Task: estimate the DFT-PBEsol result for AlIrF6 [R-3, no. 148].
Answer: electron effective mass m* 3.40 mₑ

Task: estimate the r2SCAN+rVV10 result for SnGeS2 [Pm, no. 6].
Answer: length of lattice vector a 4.638 Å, unit-cell edge length b 3.767 Å, unit-cell parameter c 5.678 Å, calculated density 4.559 g cm⁻³, mean nearest-neighbour (NN) spacing 2.488 Å and lattice parameter β (conventional cell) 110.3 degrees

Q: What does DFT-PBEsol give for Hg8SeTe7 [P-42m, no. 111]?
A: The min. optical phonon freq. at Γ (imag. as negative) is 16.41 cm⁻¹, the average lattice thermal conductivity at 300 K is 1.218 W/m-K, the 300 K lattice thermal conductivity (LTC) transverse to the c axis is 1.228 W/m-K, the κL along the c axis at 300 K is 1.198 W/m-K and the mean phonon thermal conductivity κph at 300 K, excluding phonon-isotope scattering is 1.220 W/m-K.

Task: estimate the PET-OMat-S (machine-learned potential) result for MgNiP [I4/mmm].
Answer: formation energy per atom -0.58 eV per atom

Q: What does DFT-PBEsol give for AgGeTaO5 [C2/c, no. 15] (remark: doubtful)?
A: The harmonic mean of the directional hole effective masses is 3.929 mₑ.

Q: What does DFT-PBEsol give for ScAu2Sb [I4/mmm, no. 139]?
A: The density of electronic states g(E) within roughly 0.2 eV on either side of the Fermi level is 0.394 states/eV per atom, the Fermi-surface average of vF is 7.393 10⁵ m/s, the Hill-averaged shear modulus GH is 23.75 GPa, the polycrystalline Young's modulus (Hill) is 66.64 GPa, the C11 is 149.0 GPa and the C12 is 91.58 GPa.

Task: estimate the r2SCAN+SOC result for PdTe5 [P2/m, no. 10] (+5.4% [100]/[010] shear strain).
Answer: computed band gap 0.00 eV

Q: What does hybrid DFT (HSE06) give for In2Al2PAs3 [P-4m2] (+2% biaxial strain in the (110) plane)?
A: The computed Eg^dir is 1.406 eV, the strain energy is 6.180 meV/atom and the half-trace of the in-plane stress tensor (compression negative) is 1.949 GPa.

Q: What does PET-OMat-S (machine-learned potential) give for rhombohedral KNbO3 [R3m, no. 160] ((10-10) in-plane biaxial strain of +1%)?
A: The volume is 13.8 Å³/atom.
As measured, unstrained KNbO3 (P4mm) has a volume of 12.98 Å³/atom (diffraction).

Task: estimate the DFT (r2SCAN) result for Al6As5N [P31m, no. 157].
Answer: Vickers hardness (empirical model) 7.627 GPa, longitudinal acoustic velocity (polycrystalline average) 6.426 km/s, polycrystalline shear wave velocity 3.652 km/s and ΘD (elastic) 444.5 K

Task: estimate the DFT-PBEsol result for BaCdOS [P63mc, no. 186].
Answer: electron effective mass m* 0.24 mₑ

Task: estimate the DFT (r2SCAN) result for FePd2Pt [Fmmm, no. 69].
Answer: density of electronic states g(E) within roughly 0.4 eV on either side of the Fermi level 0.770 states/eV per atom, spin polarisation near the Fermi level -35.08 %, highest Γ-point phonon frequency of the simulation cell 224.4 cm⁻¹ and highest spin moment of any atom 3.527 Bohr magnetons

Q: What does hybrid DFT (HSE06) give for rock-salt RbI?
A: The computed band gap is 4.92 eV.
Measurements on it find a band gap of 6.1 eV (rocksalt).

Task: estimate the HSEsol result for ZrScRh10 [C2/m, no. 12].
Answer: density of electronic states g(E) within roughly 0.4 eV on either side of the Fermi level 0.747 states/eV per atom and energy relative to the composition-weighted average of ZrRh5 and ScRh5 in their Cmmm forms 1.635 meV/atom

Task: estimate the PBEsol+DMFT result for TiPt2Se6 [P-3m1].
Answer: computed band gap 0.00 eV

Task: estimate the HSE06+D3 result for BeSe [P-3m1, no. 164].
Answer: length of lattice vector a 3.619 Å, unit-cell parameter c 6.485 Å, calculated density 3.973 g cm⁻³ and mean nearest-neighbour (NN) spacing 2.214 Å
Experiment gives BeSe (sphalerite, F-43m) a density of 4.315 g/cm³.

Task: estimate the hybrid DFT (HSE06) result for Cs2NaAlCl6 [Fm-3m, no. 225].
Answer: computed band gap 5.54 eV

Task: estimate the AM05 result for V [Fd-3m].
Answer: volume 13.3 Å³/atom
As measured, V (Im-3m) has a volume of 13.82 Å³/atom (diffraction).

Q: What does BEEF-vdW give for LaOs2Si2 [I4/mmm, no. 139]?
A: The computed band gap is 0.00 eV.

Q: What does mBJ give for Mg2SSe [R-3m] (at 10 GPa)?
A: The computed band gap is 3.17 eV.

Q: What does DFT (r2SCAN) give for CsAu3Se2 [P-3m1]?
A: The min. optical phonon freq. at Γ (imag. as negative) is 35.20 cm⁻¹.

Q: What does DFT-PBEsol give for MgCdZn2Se4 [I-42m, no. 121]?
A: The volume is 24.6 Å³/atom.

Task: estimate the DFT-PBEsol result for chalcopyrite MgGeP2.
Answer: min. optical phonon freq. at Γ (imag. as negative) 98.66 cm⁻¹

Task: estimate the DFT-PBEsol result for Zn6SeTe5 [R3, no. 146].
Answer: B0 52 GPa